First-principles data

crystal, symmetry, case, functional, remark, result, expt.
Cu2In, Cmcm, "(001) biaxial strain, ε = +0.5%", r2SCAN meta-GGA, -, "density of states within about 0.2 eV of the Fermi level 0.268 states/eV per atom; energy relative to the unstrained cell 0.217 meV/atom; mean in-plane stress, positive in tension 0.428 GPa", -
CdSnSeO6, P312, -, LDA+U, -, calculated band gap 1.08 eV, -
SrAg2SiS3Se, P1, -, PET-MAD-S 1.6 (machine-learned potential), without LO-TO splitting, highest zone-center phonon 504 cm-1, -
normal spinel magnesium aluminate, -, "(111) biaxial strain, ε = -1.6%", DFT (PBEsol), -, volume 9.3 Å³/atom, unstrained MgAl2O4 (Fd-3m): volume 9.42 Å³/atom (diffraction)